First-principles data

ordered SnSe0.5Te0.5, atomically thin sheet, constrained to the Ge2SeTe lattice
functional: LDA
work function φ: 3.6 eV

U2SbN2 (space group P-3m1, No. 164)
functional: HSE12
magnetic moment per atom: 0.6 Bohr magnetons per atom

ordered Ta0.2Nb0.8Ru (space group P2/m, No. 10), uniaxial strain ε = +2.4% along [001]
functional: r²SCAN
cell volume per atom: 16 Å³/atom

HgCN2 (space group P2_1/c, No. 14), at p = 8 GPa
functional: r2SCAN+rVV10
cell volume per atom: 13 Å³/atom
measured: HgCN2 (P21/c) at ambient pressure: volume 15.25 Å³/atom (diffraction)